DFT results

Q: What does GGA-PBEsol give for LaPt3Zn2 (#65) (+1.6% strain along the [010] axis, no transverse cell relaxation)?
A: The strain-induced change in total energy is 2.544 meV per atom and the axial stress under uniaxial loading (tensile positive) is 2.960 GPa.

Task: estimate the GGA-PBEsol result for FeKTe2 (#15).
Answer: largest atomic spin magnetic moment 2.848 μ_B

Task: estimate the GGA-PBE result for GST124 (#119) (at p = 0.5 GPa).
Answer: ΔV/V -1.224 %

Task: estimate the GFN1-xTB (tight binding) result for HfZr3Se8 (P-3m1) (+1.5% biaxial strain in the (0001) plane) (remark: doubtful: it relaxed to a cell whose proportions differ from the given one's by over 8%).
Answer: strain-induced change in total energy 3.282 meV per atom and average in-plane stress (tensile positive) 1.369 GPa

Task: estimate the GGA-PBEsol result for Pd4Ni2Si3 (Amm2).
Answer: density of states N(E) averaged over approximately E_F ± 0.2 eV 0.228 states/eV per atom

Q: What does GFN1-xTB (tight binding) give for zinc-blende AlAs (F-43m) (-4.5% biaxial strain in the (001) plane)?
A: The strain-induced change in total energy is 24.92 meV per atom and the average in-plane stress (tensile positive) is -4.422 GPa.

Task: estimate the GGA-PBE result for MoPtSe4 (Cmmm).
Answer: magnetization M 0.12 μB per atom

Experiment gives Co (P63/mmc) a volume of 11.08 Å³/atom (diffraction).
Task: estimate the MEAM (force field) result for hcp cobalt (#194).
Answer: volume per atom 11.1 A^3/atom

Task: estimate the GGA-PBEsol result for AlGa2In2P5 (#22) (remark: doubtful: it relaxed to a cell whose proportions differ from the given one's by over 8%).
Answer: volume per atom 22.2 A^3/atom

Task: estimate the GGA-PBE result for CuLiO6Pt2 (#155).
Answer: D_calc 8.722 g/cc, average distance from each atom to its closest neighbor 1.896 Å, length of lattice vector a 5.215 Å, unit cell dimension c 13.50 Å and Pt-site bond length averaged over the 6 nearest neighbours 2.019 Å

Task: estimate the GGA-PBEsol result for Al2CoIr (#4).
Answer: volume per atom 13.0 A^3/atom

As measured, MgO (Fm-3m) has a shear modulus of 130.3 GPa (cubic), a Young's modulus of 320 GPa (cubic), a C11 of 286 GPa (periclase, single crystal, 298 K), a C12 of 95.36 GPa and a C44 of 155 GPa (cubic, single crystal, 298 K).
Q: What does r²SCAN give for MgO (Fm-3m)?
A: The G_VRH is 138.8 GPa, the VRH-averaged elastic modulus E is 328.7 GPa, the C11 is 324.5 GPa, the C12 is 98.18 GPa and the C44 is 159.1 GPa.

Q: What does r²SCAN give for ordered Si0.5Ge0.25Sn0.25 (#156) (uniaxial strain ε = -1.6% along [11-20])?
A: The density of states N(E) averaged over approximately E_F ± 0.2 eV is 0.034 states/eV per atom.

Q: What does r²SCAN give for In3Al2As2Sb3 (Imm2)?
A: The calculated energy band gap is 0.31 eV.

Q: What does optB86b-vdW give for AlAs2In2P (#44) (shear strain of +3% between the [010] and [001] directions)?
A: The m_e* is 0.05 m_0.

Q: What does GGA-PBEsol give for HfNbO8Ti2 (#35) (at p = 2.5 GPa)?
A: The magnetization M is 0.06 μB per atom.